Computed values

KYIn2I5Cl in P1 was studied in HISS (remark: without LO-TO splitting), where its highest phonon wavenumber at q = 0 (without LO–TO splitting) equals 254 cm⁻¹.
Ba₆SrCa₂Zn₃ in Cmm2 (+3% equibiaxial strain in (001), other strain components zero) was studied in PET-MAD-S 1.6 (machine-learned potential) (remark: without LO-TO splitting), where its highest phonon wavenumber at q = 0 (without LO–TO splitting) equals 130 cm⁻¹.
Within PBEsol, ZnO in P4₂/mnm (remark: without LO-TO splitting) is found to have a highest phonon wavenumber at q = 0 (without LO–TO splitting) of 572 cm⁻¹. When ZnO (P63mc) is measured, the highest zone-centre phonon is 552 cm⁻¹ (the silent B1 mode, at 10 K, by inelastic neutron scattering, on a single crystal).
Within MACE-MPA-0 (machine-learned potential), ordered Cd₀.₅Zn₀.₅In₂O₄ in R3m (+1.6% equibiaxial strain in (0001), other strain components zero) (remark: without LO-TO splitting) is found to have a highest phonon wavenumber at q = 0 (without LO–TO splitting) of 564 cm⁻¹.
Within PET-OMat-S (machine-learned potential), CdSnZn₂Te₄ in C2/m (+2% biaxial strain parallel to (010)) (remark: without LO-TO splitting) is found to have a highest phonon wavenumber at q = 0 (without LO–TO splitting) of 132 cm⁻¹.
PdSe₂ in P2₁/c (-2% biaxial strain parallel to (001)) was studied in optB88-vdW (remark: without LO-TO splitting), where its highest phonon wavenumber at q = 0 (without LO–TO splitting) equals 238 cm⁻¹. In experiments on unstrained PdSe2 (orthorhombic puckered pentagonal layered, Pbca), the highest zone-centre phonon is 271.5 cm⁻¹ (300 K, Raman).
Within PBEsol, Pb2Ge2SeSTe2 in Pm (remark: without LO-TO splitting) is found to have a highest phonon wavenumber at q = 0 (without LO–TO splitting) of 201 cm⁻¹.
fluorite-type BaBr₂ in Fm-3m was studied in PBEsol (remark: without LO-TO splitting), where its highest phonon wavenumber at q = 0 (without LO–TO splitting) equals 104 cm⁻¹.
Within r2SCAN, WC-type WN (+1.8% [1-100]/[11-20] shear strain) (remark: without LO-TO splitting) is found to have a highest phonon wavenumber at q = 0 (without LO–TO splitting) of 476 cm⁻¹.
Within r2SCAN, VCoGe in P6₃/mmc (remark: without LO-TO splitting) is found to have a highest phonon wavenumber at q = 0 (without LO–TO splitting) of 300 cm⁻¹.
Within HSE06, ordered PbGe₀.₅Si₄.₅ in P3m1 (remark: without LO-TO splitting) is found to have a highest phonon wavenumber at q = 0 (without LO–TO splitting) of 480 cm⁻¹.
Within PBEsol, Ti4Ru in I4/m (on the lattice of Zr4Ru) (remark: without LO-TO splitting) is found to have a highest phonon wavenumber at q = 0 (without LO–TO splitting) of 200 cm⁻¹.
Within rigid-ion Morse (force field), BaCu₂O₂ in I4₁/amd (+3% [100]/[001] shear strain) (remark: without LO-TO splitting) is found to have a highest phonon wavenumber at q = 0 (without LO–TO splitting) of 672 cm⁻¹.
Within r2SCAN, Y₂CoPtB in P4/mmm (remark: without LO-TO splitting) is found to have a highest phonon wavenumber at q = 0 (without LO–TO splitting) of 758 cm⁻¹.
Within PET-OMAD-S (machine-learned potential), Ba2RhVO6 in Fm-3m (remark: without LO-TO splitting) is found to have a highest phonon wavenumber at q = 0 (without LO–TO splitting) of 698 cm⁻¹.
ZrTiHfN3 in Imm2 was studied in MACE-MPA-0 (machine-learned potential) (remark: without LO-TO splitting), where its highest phonon wavenumber at q = 0 (without LO–TO splitting) equals 520 cm⁻¹.